1. ordered Hf0.75Zr0.25O2 (Pmm2), (100) in-plane biaxial strain of -0.8%: PBE (remark: doubtful) hole mass (harmonic mean over directions) 1.727 m_e
2. phosphorus pentafluoride (P63/mmc): GLLB-SC mean electron effective mass 0.82 m_e
3. AlB5N3P3 (Cm): PBE+D3(BJ) (remark: doubtful) hole mass (harmonic mean over directions) 0.432 m_e
4. ZrMoN2 (P3m1), under +1.12% shear between [0001] and [1-100]: LDA density of states within about 0.4 eV of the Fermi level 0.424 states/eV per atom
5. lead scandium tantalate (Amm2): RPBE (remark: doubtful) hole mass (harmonic mean over directions) 0.658 m_e
6. PrFe2Ge2 (I4/mmm), under +2.25% shear between [100] and [001]: MACE-MPA-0 (machine-learned potential) (remark: doubtful: it relaxed to a cell whose proportions differ from the given one's by over 8%) energy relative to the unstrained cell 1.749 meV/atom, shear stress 1.480 GPa
7. FeGeSi (Ima2), spins ferromagnetic: PBE density of states within about 0.4 eV of the Fermi level 0.491 states/eV per atom, spin polarisation near the Fermi level -29.75 %, largest spin moment on one atom 1.067 μB
8. TiTaRe2 (Pmmm), (010) in-plane biaxial strain of +2%, no out-of-plane cell relaxation: PBE density of states within about 0.2 eV of the Fermi level 0.518 states/eV per atom
9. sodium iodide (Fm-3m): r2SCAN+D4 volume 32.9 Å³/atom; vs measured: volume = 33.90 Å³/atom (diffraction)
10. TaNbAsP (Cm): PBE formation energy -0.80 eV/atom
11. ordered Ga0.75Al0.25P0.25As0.75 (Cm): PBE volume 22.9 Å³/atom
12. scandium monotelluride (Fm-3m): LDA volume 23.8 Å³/atom; vs measured: ScTe (P63/mmc): volume = 24.71 Å³/atom (293 K, diffraction)